Computed values

Experiment gives Sb (R-3m) at ambient pressure a volume of 30.20 Å³/atom (diffraction). MACE-MPA-0 (machine-learned potential) predicts that rhombohedral Sb (R-3m) (at 2 GPa) has a volume of 30.7 Å³/atom.
When CuScO2 (R-3m) is measured, the volume is 12.75 Å³/atom (diffraction). rigid-ion Morse (force field) predicts that delafossite CuScO2 (R-3m) has a volume of 12.7 Å³/atom.
GGA-PBEsol gives VTaGe4 (Pmc21) (uniaxial strain ε = +2% along [001]) a volume of 16.0 Å³/atom.
rev-vdW-DF2 predicts that Zn2Sb2O5 (P-3m1) has a volume of 13.2 Å³/atom.
GGA-PBEsol gives Ti2MoCN2 (P-3m1) a volume of 9.7 Å³/atom.
PET-OMat-S (machine-learned potential) predicts that CoNiB2 (Pmn21) (uniaxial strain ε = -1% along [100]) has a volume of 7.9 Å³/atom.
When Si (Fd-3m) is measured, the volume is 20.02 Å³/atom (300 K, diffraction). DFT-LDA gives diamond cubic Si (Fd-3m) a volume of 19.9 Å³/atom.
GGA-PBE gives Ba2Bi (I4/mmm) ((001) biaxial strain, ε = +2%) a volume of 47.9 Å³/atom.
GGA-PBE predicts that CdZnTe2 (R3m) has a volume of 32.5 Å³/atom.
DFT-LDA gives SnPbSeTe (Pmm2) a volume of 29.5 Å³/atom.
GGA-PBE gives Ti2Si2MoC5 (R3m) (-0.5% biaxial strain in the (10-10) plane) a volume of 12.0 Å³/atom.
GGA-PBEsol predicts that HfNbO4 (P-4m2) (-1% uniaxial strain along [001]) has a volume of 10.5 Å³/atom.